DFT results

| Crystal | Symmetry | Case | lab value | Method | Remark | Result |
|---|---|---|---|---|---|---|
| Al₂BAs₃ | I-4m2, tetragonal | - | - | WC | - | calculated min. direct gap 0.841 eV |
| Ga₃InAs₃Sb | Pm, monoclinic | on the lattice of InGa3P3Sb | - | r²SCAN | - | calculated min. direct gap 0.219 eV |
| pirquitasite (AZTS) | I-4, tetragonal | at 8 GPa | - | LC-ωPBE | - | calculated min. direct gap 6.878 eV |
| tellurium disulfide (TeS₂) | C2, monoclinic | at 4 GPa | - | HLE17 | - | calculated min. direct gap 1.285 eV |
| Ni₃PtO₆ | R3, rhombohedral | +2% biaxial strain in the (0001) plane | - | AM05 | doubtful: the gap is so narrow that the bands may be crossed or inverted | calculated min. direct gap 0.311 eV |
| KNaLi2Se2 | P4mm | - | - | HSE | - | calculated min. direct gap 3.142 eV |
| CsBrF₂ | Pnnm, orthorhombic | +1.5% biaxial strain in the (010) plane, other dimensions held | - | WC | - | calculated min. direct gap 3.528 eV |
| zirconium triselenide (ZrSe₃) | P2₁/m, monoclinic | +2% uniaxial strain along [010], other dimensions held | - | r²SCAN+D3(BJ) | - | calculated min. direct gap 1.101 eV |
| ZrSiC2 | P3m1 | -2.4% biaxial strain in the (0001) plane | - | HSE | - | calculated min. direct gap 0.997 eV |
| Zn₂Mg₂S₃Se | Pm, monoclinic | -0.8% uniaxial strain along [010] | - | r²SCAN0 | - | calculated min. direct gap 4.390 eV |
| sodium metaantimonite (NaSbO₂) | C2/c, monoclinic | - | - | HSE | - | calculated min. direct gap 2.376 eV |
| zirconium disulphide (ZrS₂) | R-3m, rhombohedral | - | - | GW (G₀W₀@r²SCAN) | - | calculated min. direct gap 2.565 eV |
| PtPb₃S₇Te | R3m, rhombohedral | - | - | HSE | - | calculated min. direct gap 0.995 eV |
| ordered Cd₀.₈Hg₀.₂Se | R3m, rhombohedral | - | - | r²SCAN | - | calculated min. direct gap 0.489 eV |
| PbAlO₃ | P-31m, trigonal | - | - | DD-PBE0+SOC | - | calculated min. direct gap 1.043 eV |
| TiAg₂ZnS₄ | I-4, tetragonal | - | - | OFR2 | - | calculated min. direct gap 1.568 eV |
| LiCa2SbO | P4/mmm | - | - | r²SCAN+D3(BJ) | - | calculated min. direct gap 0.570 eV |
| ordered AlP₀.₄Sb₀.₆ | I-4m2, tetragonal | - | - | GGA-PBEsol | - | calculated min. direct gap 0.618 eV |
| CsGeSbBr6 | P312 | on the lattice of CsSnSbBr6 | - | WC | - | calculated min. direct gap 2.496 eV |
| aluminum trichloride (AlCl₃) | R-3, rhombohedral | - | - | DD-RSH-CAM | - | calculated min. direct gap 9.041 eV |
| chalcopyrite magnesium silicon nitride | - | - | MgSiN2 (Pna21): smallest direct gap 6.35 eV (film, optical transmittance) | GGA-PBEsol | - | calculated min. direct gap 3.568 eV |
| Ba₂HFI₂ | P-4m2, tetragonal | +1.6% uniaxial strain along [110] | - | GGA-PBEsol | - | calculated min. direct gap 3.477 eV |
| Cs₂POF₅ | I4mm, tetragonal | - | - | HSEsol | - | calculated min. direct gap 6.441 eV |
| YTeF | P-6m2 | - | - | DD-RSH-CAM | - | calculated min. direct gap 1.507 eV |
| AlInSbBi | Pmm2, orthorhombic | -0.8% biaxial strain in the (010) plane | - | PBE0 | doubtful: the run may have ended in a false, metastable or unconverged electronic or spin state | calculated min. direct gap 0.367 eV |
| TlNa₂KBrCl₃ | Pm, monoclinic | +1.5% biaxial strain in the (001) plane | - | HSE | - | calculated min. direct gap 4.737 eV; E(ε) − E(0) 1.148 meV/atom; mean in-plane stress (negative in compression) 0.418 GPa |
| Ag4Zn2Si2Se3S5 | P1 | +1.5% uniaxial strain along [100] | - | GW (G₀W₀@r²SCAN) | - | calculated min. direct gap 2.591 eV |
| Zn₂HgCd₃Te₆ | Cm, monoclinic | +3% biaxial strain in the (100) plane | - | HISS | - | calculated min. direct gap 1.512 eV; E(ε) − E(0) 9.146 meV/atom; mean in-plane stress (negative in compression) 1.466 GPa |
| Li5PTe | P4/mmm | - | - | HSE | - | calculated min. direct gap 2.335 eV |
| zinc tin antimonide (ZnSnSb₂) | I-42d, tetragonal | +1.5% biaxial strain in the (110) plane, other dimensions held | unstrained ZnSnSb2 (chalcopyrite, I-42d): band gap 0.4 eV (298 K) | r²SCAN+SOC | doubtful: the gap is so narrow that the bands may be crossed or inverted | calculated min. direct gap 0.029 eV |
| Co₂NbTaSi₂ | P-4m2, tetragonal | +1.5% biaxial strain in the (001) plane | - | r²SCAN | - | calculated min. direct gap 1.526 eV |
| Mg2CdZn2Se5 | R3m | +0.5% biaxial strain in the (0001) plane | - | r²SCAN | - | calculated min. direct gap 1.709 eV |